DFT results

orthorhombic CoWP [#62]
functional: PBEsol
cell volume per atom: 11.9 Å³ per atom

cubic BaTaO3 [#221], ε_biax = -1% in the (001) plane
functional: WC
electronic density of states near the Fermi level (within about 0.2 eV): 0.225 states/eV per atom

tetragonal BaMnPAs [#139]
functional: PBE
remark: doubtful
electronic density of states near the Fermi level (within about 0.2 eV): 0.219 states/eV per atom

cubic NaHg3 [#221]
functional: PET-MAD-S 1.6 (machine-learned potential)
VRH shear modulus G: 4.93 GPa
Hill Young's modulus E_H: 13.88 GPa
single-crystal elastic constant C11: 27.44 GPa
single-crystal elastic constant C12: 23.51 GPa
single-crystal elastic constant C44: 8.97 GPa
Poisson's ratio (Voigt–Reuss–Hill average): 0.407

trigonal Ga7AlP8 [#156], ε_biax = -2% in the (0001) plane
functional: revPBE
hole eff. mass (directional harmonic avg.): 0.270 m_0
elastic strain energy: 10.20 meV/atom
⟨σ_∥⟩ (tension positive): -3.870 GPa

normal spinel MgIn2O4
functional: vdW-DF-cx
cell volume per atom: 13.3 Å³ per atom

CuPt-ordered InGaAs2 [R3m], +4.5% biaxial strain in the (0001) plane, other dimensions held
functional: PET-OMat-S (machine-learned potential)
remark: without LO-TO splitting
top zone-centre optical mode: 215 cm^-1

trigonal AsGa3N4 [#156], constrained to the InGa3N4 lattice
functional: PET-OMat-S (machine-learned potential)
lowest zone-center optical phonon frequency (negative if imaginary): 64.88 cm^-1

orthorhombic Sn3Zr3N8 [#44]
functional: PBEsol
conduction-band effective mass: 0.23 m_0

cubic ZnTiIr2 [#225]
functional: PBE
remark: doubtful
electronic density of states near the Fermi level (within about 0.2 eV): 0.107 states/eV per atom

orthorhombic CaSn [#63], constrained to the CaAg lattice
functional: r2SCAN
remark: doubtful
average Fermi velocity: 4.619 10⁵ m/s

hcp Ni [P63/mmc]
functional: PBE
electronic density of states near the Fermi level (within about 0.2 eV): 2.065 states/eV per atom
electron spin polarization in an energy window around E_F: -83.21 %
largest atomic spin magnetic moment: 0.700 Bohr magnetons
experiment: Ni (Fm-3m): ordered moment = 0.6 μB (for Ni, reduced to saturation at 0 K)

cubic WRuSi [#216]
functional: MACE-MPA-0 (machine-learned potential)
remark: without LO-TO splitting
top zone-centre optical mode: 266 cm^-1

monoclinic Y2HfTiO7 [#8]
functional: PBE
conduction-band effective mass: 2.39 m_0

tetragonal SrLaGaO4 [#107], ε_biax = +1.5% in the (110) plane
functional: PBEsol
remark: doubtful
hole eff. mass (directional harmonic avg.): 1.252 m_0

zinc-blende ZnS [#216]
functional: PBE
theoretical min. direct gap: 2.162 eV
experiment: band gap = 3.6 eV (sphalerite)

In5Cl9 [R-3c], at 1.5 GPa
functional: revTPSS
conduction-band effective mass: 0.61 m_0

GaAlSb2 [P3m1]
functional: MACE-MPA-0 (machine-learned potential)
remark: without LO-TO splitting
top zone-centre optical mode: 279 cm^-1

KBe2BO3F2 [R32], at 10 GPa
functional: PBEsol
a: 4.411 angstrom
lattice parameter c: 14.27 angstrom
theoretical density: 3.190 g cm⁻³
mean nearest-neighbor separation: 1.561 angstrom
shortest F–X distance (X in the first shell): 1.497 angstrom
distance from fluorine to the furthest atom in its first coordination sphere: 1.497 angstrom
experiment: KBe2BO3F2 (R32) at ambient pressure: a = 4.427, c = 18.744 Å, density = 2.41 g/cm³ (single crystal)

D022 VPd3 [I4/mmm]
functional: PW91
magnetic moment per atom: 0.12 μ_B/atom

GaAlN2 [P3m1]
functional: LDA
theoretical min. direct gap: 2.706 eV

rhombohedral Fe2Co2PdPtMnNi [#160], 12 GPa
functional: PBE
cell volume per atom: 11.8 Å³ per atom

Bi2Se3, atomically thin sheet
functional: LDA
remark: without LO-TO splitting
top zone-centre optical mode: 185 cm^-1

B1 InN, ε_biax = -0.75% in the (001) plane
functional: MS2
cell volume per atom: 12.4 Å³ per atom
experiment: unstrained InN (P63mc): volume = 15.39 Å³/atom (diffraction)